Benchmark for CuClF10 (P21/c)

Volume. In the lab it is 14.78 Å³/atom (diffraction). Calculations give 12.67 Å³/atom with r²SCAN+rVV10.